DFT results

When monoclinic Pt₂NiCd in C2/m, No. 12 (+1% biaxial strain in the (010) plane) is calculated with revTPSS, the D(E) averaged from about 0.2 eV below to about 0.2 eV above EF is 1.026 states/eV per atom, the average band velocity magnitude at EF is 3.249 10⁵ m/s, the strain energy Es is 2.753 meV/atom and the average in-plane normal stress (+ tensile, − compressive) is 3.247 GPa.
We ran PBEsol on anhydrite (calcium sulfate) in Cmcm, No. 63 (-3% biaxial strain in the (010) plane) and found that its d_max from S to its first coordination shell is 1.480 angstrom and its strain perpendicular to the (010) plane is 1.690 %.
We ran PET-MAD-S 1.6 (machine-learned potential) on trigonal TiSi₄C₄Sn in P3m1, No. 156 (remark: without LO-TO splitting) and found that its highest-frequency Γ mode without LO–TO splitting is 912 cm^-1.
When trigonal CdHgTe₂ in P3m1, No. 156 is calculated with PET-MAD-S 1.6 (machine-learned potential), the ΔHf is -0.39 eV atom⁻¹.
When rock-salt rubidium bromide in Fm3̄m, No. 225 (at 2 GPa) is calculated with revTPSS, the electron effective mass m* is 0.37 mₑ.
We ran PET-OMat-S (machine-learned potential) on TaWMo2S8 in P3m1 (remark: doubtful: it includes the strain energy of another functional's geometry) and found that its ΔHf is -0.88 eV atom⁻¹.
We ran PBEsol on a sheet of WTe2 (+3% biaxial strain in its plane) and found that its lowest optical phonon frequency at Γ (imaginary shown as negative) is 120.6 cm^-1.
We ran PBE0 on monoclinic CsCrP₂Se₇ in C2, No. 5 (+0.5% uniaxial strain along [100]) and found that its total magnetic moment per atom is 0.27 μ_B/atom.
When orthorhombic CdSn₂Zn₃O₆ in Pmm2, No. 25 is calculated with PBE+D3(BJ), the electron effective mass m* is 1.58 mₑ.
We ran r²SCAN on orthorhombic LiFe₅F₁₂ in Cmmm, No. 65 and found that its total magnetic moment per atom is 0.26 μ_B/atom.
When rhombohedral In₄PAs₃ in R3m, No. 160 (at 1 GPa) is calculated with PBEsol, the volume change is -1.633 %.
In experiments on SnO2 (P42/mnm), the shear modulus is 101.7 GPa, the Young's modulus is 233 GPa, the C11 is 261.7 GPa (single crystal), the C12 is 177.2 GPa (cassiterite (rutile structure), 298 K), the C13 is 155.5 GPa (cassiterite (rutile structure), 298 K) and the C33 is 449.6 GPa (cassiterite (rutile structure), 298 K). When rutile SnO2 in P42/mnm is calculated with rigid-ion Morse (force field), the shear modulus (VRH average) is 116.7 GPa, the Young's modulus (Voigt–Reuss–Hill average) is 296.1 GPa, the C11 is 302.1 GPa, the C12 is 188.0 GPa, the C13 is 131.3 GPa and the C33 is 421.6 GPa.